Simulation summary

triclinic BaPdI4O12 (P1), at the r²SCAN equilibrium geometry | G0W0@PBE | calculated least direct gap 3.81 eV; vs expt.: band gap 1.97 eV (UV-vis diffuse reflectance)
monoclinic CsH2PO4 (P21/m) | r2SCANh | calculated least direct gap 6.99 eV
antifluorite Na2Te | HSE06 hybrid DFT | calculated least direct gap 2.84 eV
monoclinic NaAsS2 (P21/c), at the r²SCAN equilibrium geometry | G0W0@r2SCAN | calculated least direct gap 2.57 eV; vs expt.: band gap 2.23 eV
strontianite (SrCO3) | PBE+D3 | calculated least direct gap 4.51 eV
HgCl (I4/mmm), on the r2SCAN+rVV10 structure | HISS | calculated least direct gap 4.35 eV
minium (Pb3O4) | HSE06+D3 | calculated least direct gap 2.26 eV
monoclinic AlCl3 (C2/m) | HSE06 hybrid DFT | calculated least direct gap 7.02 eV